SrAl2ZrO6 [#44], (001) biaxial strain, ε = +1.6%
functional: HSE06@PBE
calculated band gap: 5.50 eV

CoNiSi2 [Pmc21]
functional: PET-OMat-S (machine-learned potential)
atomic volume: 11.9 Å^3/atom

VPtTe4 [#10], -0.8% uniaxial strain parallel to [100]
functional: PBE+D3(BJ)
magnetic moment per atom: 0.27 μ_B/atom

NaAg7O4 [#166]
functional: r2SCAN meta-GGA
atomic volume: 18.0 Å^3/atom

IrTi [#221]
functional: DFT (PBE)
remark: doubtful
⟨v_F⟩: 2.818 10⁵ m/s

CaMnSSe [#8], -0.8% uniaxial strain parallel to [100]
functional: AM05
magnetic moment per atom: 0.00 μ_B/atom

B1 LiF
functional: r2SCAN+D3(BJ)
heat of formation: -3.18 eV atom⁻¹
lab value: formation enthalpy -616 kJ/mol, or -3.19 eV/atom (298.15 K)

YSc4N5 [#12], (001)-plane biaxial strain: +2%, cell clamped out of plane
functional: r2SCAN meta-GGA
E(ε) − E(0): 13.35 meV/atom
average in-plane stress (tensile positive): 8.870 GPa

CdSeMoO6, atomically thin sheet, -1.5% in-plane biaxial strain
functional: DFT-LDA
ionisation energy: 8.75 eV

Hf4TiC2N3 [#160], +0.75% uniaxial strain parallel to [0001]
functional: PET-MAD-S 1.6 (machine-learned potential)
E(ε) − E(0): 0.670 meV/atom
σ_uniaxial (tensile > 0): 2.546 GPa

beta-Fe2PO5, at 2.5 GPa
functional: DFT (PBEsol)
mean density of states in a window of roughly ±0.4 eV centred on E_F: 0.535 states/eV per atom
largest single-site spin moment (m_max): 3.687 μB
lab value: Fe2PO5 (Pnma) at ambient pressure: ordered moment 4.22 μB (for Fe, the larger of two iron sites, at 12.1 K)

LuGa2AlS6 [#146]
functional: r2SCAN meta-GGA
harmonic mean of the directional hole effective masses: 0.953 mₑ

ordered Ti0.5Zr0.5O2 [#4], lattice parameters set to HfZrO4 values
functional: DFT (PBE)
CBM effective mass: 2.94 mₑ

Ca3SiS [#221]
functional: DFT (PBE)
bulk modulus B_0: 41 GPa

PbTi2HfS6 [#123]
functional: DFT (PBE)
mass density: 5.542 g/cc
mean nearest-neighbour (NN) spacing: 2.541 Å
lattice parameter along the a axis: 4.487 Å
length of lattice vector c: 10.03 Å
mean distance d_avg of the 12 nearest atoms from the Hf site: 2.964 Å

GaAlNP [#8], (010) biaxial strain, ε = -2%
functional: DFT (PBEsol)
lattice parameter along the a axis: 12.55 Å
b-axis length: 3.535 Å
length of lattice vector c: 5.918 Å
mass density: 4.037 g/cc
mean nearest-neighbour (NN) spacing: 2.037 Å
shortest Ga nearest-neighbour distance: 1.967 Å

Rb2MnS2 [#72]
functional: DFT (PBE)
atomic volume: 30.5 Å^3/atom
lab value: volume 29.44 Å³/atom (diffraction)

HfNbCN [#160]
functional: PET-MAD-S 1.6 (machine-learned potential)
atomic volume: 11.6 Å^3/atom

LiYCu4 [#216], -1.5% uniaxial strain parallel to [110]
functional: DFT (PBEsol)
mass density: 6.633 g/cc
mean nearest-neighbour (NN) spacing: 2.600 Å
shortest Cu nearest-neighbour distance: 2.431 Å
largest Cu–ligand distance in the first coordination shell: 2.543 Å
mean transverse strain ε_trans: 0.557 %

NiSi [#59]
functional: DFT (PBE)
remark: doubtful: it includes the strain energy of another functional's geometry
heat of formation: -0.43 eV atom⁻¹
lab value: NiSi (Pnma): formation enthalpy -85.9 kJ/mol

TiO2 [#152], -1% uniaxial strain parallel to [0001]
functional: DFT (PBE)
CBM effective mass: 1.19 mₑ
lab value: unstrained TiO2 (anatase, I41/amd): electron mass 1 m_e (smallest effective mass, slightly oxygen-deficient)

InAlPSb [#25]
functional: DFT (PBEsol)
lattice parameter along the a axis: 5.236 Å
b-axis length: 5.239 Å
length of lattice vector c: 3.153 Å
mass density: 5.654 g/cc
mean nearest-neighbour (NN) spacing: 2.697 Å

CsCl-type LiCl
functional: optB86b-vdW
calculated band gap: 4.58 eV
lab value: LiCl (NaCl structure, Fm-3m): band gap 9.5 eV (approximate value)

V2WMo [Fm-3m]
functional: DFT (PBEsol)
bulk modulus B_0: 254 GPa

L12 PdPt3
functional: WC
mean density of states in a window of roughly ±0.2 eV centred on E_F: 1.732 states/eV per atom
⟨v_F⟩: 3.230 10⁵ m/s

AlGaAs2 [P-4m2], +1.6% biaxial strain in the (001) plane, other dimensions held
functional: DFT (PBEsol)
mean nearest-neighbour (NN) spacing: 2.482 Å
shortest Ga nearest-neighbour distance: 2.480 Å
largest Ga–ligand distance in the first coordination shell: 2.483 Å

NbCrN2 [P3m1]
functional: PET-OMat-S (machine-learned potential)
bulk modulus B_0: 196 GPa

CaHf2O5 [#63]
functional: DFT (PBE)
remark: doubtful: it includes the strain energy of another functional's geometry
heat of formation: -3.48 eV atom⁻¹

TaNb2MoCo8 [#156]
functional: SevenNet-0 (machine-learned potential)
atomic volume: 12.6 Å^3/atom

AlBNP [#38]
functional: r2SCAN meta-GGA
remark: doubtful
mean density of states in a window of roughly ±0.4 eV centred on E_F: 0.107 states/eV per atom

cubic InN, (001) biaxial strain, ε = -3%
functional: PET-OMAD-S+D3(BJ) (machine-learned potential)
atomic volume: 14.9 Å^3/atom
lab value: unstrained InN (P63mc): volume 15.39 Å³/atom (diffraction)

HgZnCl4, sheet
functional: DFT-LDA
ionisation energy: 7.45 eV